Simulation summary

Ti2ZrPd4Ge2Si2 in Immm, No. 71
functional: r²SCAN
volume: 16 Å³ per atom

Co2Cu2Al3 in I4mm, No. 107
functional: GGA-PBEsol
volume: 12 Å³ per atom

Ga5Al3As8 in R3m, No. 160, R3m-ordered, unlike-pair fraction 38%
functional: HSE
remark: doubtful: the cell may not be fully relaxed
volume: 23 Å³ per atom

Ti3C2N in Immm, No. 71, pressurized to 3 GPa
functional: GGA-PBEsol
volume: 10 Å³ per atom

Li2Ta2SeTe3 in P3m1, No. 156, pressurized to 4 GPa
functional: GGA-PBEsol
volume: 20 Å³ per atom

Al2PAs in R3m, No. 160, -2.4% biaxial strain parallel to (10-10)
functional: LDA
volume: 21 Å³ per atom

Ti6C3S2 in C2/m, No. 12, +2% biaxial strain parallel to (100)
functional: HSEsol
volume: 13 Å³ per atom

Gd2S3-type Y2O3, pressurized to 5 GPa
functional: GGA-PBEsol
volume: 12 Å³ per atom
experimental value: Y2O3 (Ia-3) at ambient pressure: volume = 14.81 Å³/atom (diffraction)